Computed values

DFT-PBEsol gives NbRuN2 (No. 174) (at a pressure of 1.5 GPa) a cell volume per atom of 10.7 Å³ per atom.
revPBE+D3(BJ) gives Cd2HgSeTe2 (No. 156) a cell volume per atom of 31.9 Å³ per atom.
DFT-PBEsol gives SrCoNO2 (P4/mmm) (+2.4% uniaxial strain along [110]) a cell volume per atom of 11.1 Å³ per atom.
DFT (LDA) gives TiSiC2 (P3m1) (+2.4% biaxial strain in the (0001) plane) a cell volume per atom of 11.3 Å³ per atom.
DFT-PBEsol predicts that elpasolite Cs2NaInF6 has a cell volume per atom of 17.5 Å³ per atom. Experimentally, it has a volume of 17.65 Å³/atom (diffraction).
PET-OMat-S (machine-learned potential) predicts that Co2P (Fm-3m) has a cell volume per atom of 11.4 Å³ per atom. Experimentally, Co2P (Pnma) has a volume of 10.92 Å³/atom (diffraction).
DFT-PBE predicts that Sr2PbSnO6 (No. 225) has a cell volume per atom of 14.7 Å³ per atom.
MACE-MPA-0 (machine-learned potential) predicts that InGa2AlP4 (No. 6) (-1% uniaxial deformation along [001]) has a cell volume per atom of 22.2 Å³ per atom.
DFT-PBE predicts that ZrSiC2 (No. 115) has a cell volume per atom of 13.5 Å³ per atom.
PET-OMat-S (machine-learned potential) gives ordered GaTe0.5S0.5 (No. 166) (+1% (10-10) biaxial strain) a cell volume per atom of 22.4 Å³ per atom.
CHGNet 0.3.0 (machine-learned potential) predicts that rock-salt HfN (Fm-3m) (at 2 GPa) has a cell volume per atom of 11.5 Å³ per atom. Experiment gives HfN (Fm-3m) at ambient pressure a volume of 11.53 Å³/atom (diffraction).
DFT-PBE gives defect stannite ZnGa2Se4 (I-42m) a cell volume per atom of 24.9 Å³ per atom.
DFT-PBE gives Hg4SSeTe2 (No. 156) a cell volume per atom of 32.8 Å³ per atom.
vdW-DF-C09 gives Pb2TiSnO6 (No. 99) a cell volume per atom of 13.3 Å³ per atom.
DFT-PBEsol predicts that Pb3C2Ge (No. 156) has a cell volume per atom of 21.9 Å³ per atom.
DFT-PBE predicts that Sc2InAlN4 (No. 160) (R3m-ordered, unlike-pair fraction 20%) has a cell volume per atom of 11.2 Å³ per atom.
PET-OMat-S (machine-learned potential) gives Li2SrNb2O7 (I4/mmm) (+2% biaxial strain in the (001) plane) a cell volume per atom of 12.5 Å³ per atom. In experiments on unstrained Li2SrNb2O7 (I4/mmm), the volume is 11.76 Å³/atom (diffraction).
GFN1-xTB (tight binding) gives Nb2CrSe4 (No. 12) (+1% uniaxial deformation along [100]) a cell volume per atom of 17.2 Å³ per atom. Experiment gives unstrained Nb2CrSe4 (C2/m) a volume of 19.17 Å³/atom (diffraction).
DFT (LDA) predicts that wurtzite silicon carbide has a cell volume per atom of 10.2 Å³ per atom. As measured, it has a volume of 10.34 Å³/atom (diffraction).
DFT-PBE gives ordered Sc0.5In0.5N (No. 156) a cell volume per atom of 15.4 Å³ per atom.
PET-OMat-S (machine-learned potential) gives HfRuMoN3 (No. 107) a cell volume per atom of 10.8 Å³ per atom.
PET-MAD-S 1.6 (machine-learned potential) gives TaNb2C3 (No. 187) a cell volume per atom of 13.1 Å³ per atom.
PET-OMAD-S (machine-learned potential) gives Al6P5As (No. 156) a cell volume per atom of 20.8 Å³ per atom.
DFT (LDA) predicts that TaOSe (No. 65) has a cell volume per atom of 15.9 Å³ per atom.
DFT-PBEsol gives LiCaN (Pnma) a cell volume per atom of 14.0 Å³ per atom.
DFT (r2SCAN) gives Mg3SnSe2Te2 (No. 47) (+2.25% uniaxial deformation along [001]) a cell volume per atom of 25.6 Å³ per atom.
MACE-MPA-0+D3(BJ) (machine-learned potential) gives 1T-SnSe2 (P-3m1) (+0.5% uniaxial strain along [1-100]) a cell volume per atom of 25.8 Å³ per atom. Experiment gives unstrained SnSe2 (P-3m1) a volume of 25.64 Å³/atom (diffraction).
optB88-vdW gives ordered Al0.5Ga0.5N (No. 166) a cell volume per atom of 9.0 Å³ per atom.
DFT-PBEsol predicts that α-cesium chloride has a cell volume per atom of 33.7 Å³ per atom. Experiment gives it a volume of 35.04 Å³/atom (diffraction).
PBE+D3(BJ) gives Al4TeSe2S (No. 156) a cell volume per atom of 25.1 Å³ per atom.
DFT (r2SCAN) predicts that ordered Sc0.75In0.25N (No. 12) (C2/m-ordered, unlike-pair fraction 46%) has a cell volume per atom of 11.8 Å³ per atom.
EAM (force field) gives ordered W0.5Mo0.5Al5 (No. 149) (-1% uniaxial deformation along [1-100]) a cell volume per atom of 16.9 Å³ per atom.